northupite (Na3Mg(CO3)2Cl): calculated and measured properties

Volume. Calculations give 13.19 Å³/atom with r²SCAN. Experiment gives 13.39 Å³/atom (diffraction).

Density. Calculations give 2.41 g/cm³ with r²SCAN. Measurements give 2.4 g/cm³ (northupite, calculated from unit cell, X-ray), 2.38 g/cm³ (northupite) and 2.366 g/cm³ (northupite).